r2SCAN meta-GGA predicts that SrGe3 (strontium germanide) [P63/mmc, hexagonal] has an E_f of -0.30 eV per atom.
r²SCAN, against HSE06's band edges predicts that titanium-site bismuth in Ba7SrTi8O24 (barium strontium titanium oxide) [I4mm, tetragonal] has a donor ionization energy ΔED from the conduction band edge of 1.39 eV, an acceptor transition level relative to the valence band maximum of 1.93 eV and a deepest defect transition level, from the nearer of the VBM and CBM of 1.39 eV.
r2SCAN meta-GGA gives Zr2Rh [I4/mcm] a volume of 19.9 Å³ per atom.
r²SCANh gives orthorhombic perovskite BiInO3 [Pna21, orthorhombic] a theoretical minimum direct band gap of 4.33 eV, a bandgap calculated with spin–orbit coupling (SOC) of 3.78 eV, a calculated density of 8.79 g/cc and a formation energy ΔEcp relative to the most competing phases of 34 meV/atom.
the study of doping limits (r²SCAN+rVV10, against HSE06's band edges) predicts that Cu2CdSnTe2Se2 [Fmm2] has an n-type doping limit (E_CBM − EF) of 0.125 eV and a p-type Fermi-level pinning energy above the valence-band maximum of -0.10 eV.
r2SCAN meta-GGA gives the (110) surface of Li2PdSb (lithium palladium antimonide) [F-43m, cubic] an adsorption energy of intact H2O (r²SCAN) of -0.92 eV.
r2SCAN meta-GGA gives a neutral vacant oxygen site in Ca3BiMn4O12 (calcium bismuth manganese oxide) [Pm, monoclinic] (O-rich chemical potentials) an E_form of 2.76 eV.
r2SCAN meta-GGA predicts that the (02-21) surface of Co3Sn2 [R-3m] has a work function of 4.43 eV.
r²SCAN+rVV10 gives the Zr-Cu compound Zr2Cu [I4/mmm, tetragonal] a calculated density of 7.12 g/cc, a formation energy ΔEcp relative to the most competing phases of -22 meV/atom, a cohesive energy per atom of 5.49 eV per atom and a DOS at EF of 0.52 per eV per atom.
r²SCAN+rVV10, against HSE06's band edges gives Sn on Se's site in 2H-WSe2 [P63/mmc] a donor ionization energy ΔED from the conduction band edge of 1.40 eV, an acceptor transition level relative to the valence band maximum of 0.63 eV and a deepest defect transition level, from the nearer of the VBM and CBM of 0.63 eV.
r2SCAN meta-GGA predicts that ZrCoAs [Pnma] (remark: the magnetic order is undecided) has a net spin moment of 0.00 μ_B/atom.
r2SCAN meta-GGA gives the (021) surface of ThGe2 [Cmcm] a γ_surf of 0.86 J m-2.
r2SCAN meta-GGA gives the (332) surface of Nb4NiSi (niobium nickel silicide) [P4/mcc, tetragonal] (non-spin-polarized) a work function of 4.23 eV.
r²SCAN+DMFT at 600 K with a fixed double counting, paramagnetic predicts that MnB4 (manganese boride) [Pnnm, orthorhombic] (double counting: fixed, kelvin: 600) has a gap in the paramagnetic DMFT spectral function of 0.0 eV.
r²SCAN+rVV10 predicts that PdGe7Te16 [I-4, tetragonal] has a calculated density of 5.81 g/cc, a formation energy ΔEcp relative to the most competing phases of 85 meV/atom, a cohesive energy per atom of 3.04 eV per atom and a DOS at EF of 0.18 per eV per atom.
r²SCAN+U gives Pt2AlCrO8 (platinum aluminum chromium oxide) [Immm, orthorhombic] a theoretical band-gap energy of 0.00 eV.
r²SCAN+U gives ZnNiGeO4 [P4122, tetragonal] a shear modulus μ of 84 GPa and a Young's modulus (Y) of 221 GPa.
r²SCAN+U+rVV10 gives Ti2SnO6 (titanium tin oxide) [P-31m, trigonal] an E_f of -2.83 eV per atom.
r²SCAN+rVV10 gives TlBiS2 (thallium bismuth sulfide) [R-3m, rhombohedral] a volume of 26.8 Å³ per atom. As measured, TlBiS2 (R-3m) has a volume of 26.59 Å³/atom (295 K, diffraction).
the study of doping limits (r²SCAN+rVV10, against HSE06's band edges) predicts that Hg4Cd6SnSe12 [P-42m] has a p-type Fermi-level pinning energy above the valence-band maximum of 0.55 eV and an n-type doping limit (E_CBM − EF) of -0.42 eV.
r2SCAN meta-GGA predicts that BaNi5B2 (barium nickel boride) [Immm, orthorhombic] has a volume of 12.4 Å³ per atom.
HSE06 hybrid DFT gives Y3AsO6 [R-3, rhombohedral] a theoretical minimum direct band gap of 3.90 eV and a bandgap calculated with spin–orbit coupling (SOC) of 3.82 eV.
r2SCAN meta-GGA predicts that Gd2GaSn [Amm2] has a shear modulus μ of 41 GPa and a Young's modulus (Y) of 102 GPa.
r2SCAN meta-GGA gives the (100) surface of ScGeO [P4/nmm] a work function of 3.75 eV.